Crystal & Space group & System & Functional & Result & experiment \\
\hline
wurtzite cadmium monoxide & - & -1% strain applied along the [1-100] axis & r²SCAN & average volume per atom 16.5 Å³/atom & unstrained CdO (Fm-3m): volume = 12.95 Å³/atom (diffraction) \\
AgAl4 & P-6m2 & - & r²SCAN & electrical resistivity at 300 K 7.0 micro-ohm cm & - \\
HfFeCoGa & F-43m & - & DFT-LDA & electronic density of states near the Fermi level (within about 0.2 eV) 0.196 states/eV per atom; Fermi-surface average of vF 2.556 10⁵ m/s & - \\
YCo2Ge2 & I4/mmm & under biaxial strain of -3% in the (001) plane & r²SCAN & (001) out-of-plane strain 2.763 % & - \\
ordered ZrS1.25Te0.75 & P3m1 & - & rVV10 & calculated energy band gap 0.00 eV & - \\
H4SnP2F2 & C2/m & -3% biaxial strain in the (001) plane & TASK & calculated minimum direct energy gap 2.781 eV & - \\
Cd2PbSe2S2 & Fmm2 & - & PET-OMAD-S (machine-learned potential) & minimum optical phonon frequency ω_min at the Γ point (imaginary modes negative) 52.02 cm^-1 & - \\
ordered Sr0.5Ca1.5Zn & P4/mmm & - & GGA-PBEsol & bulk modulus 24 GPa & - \\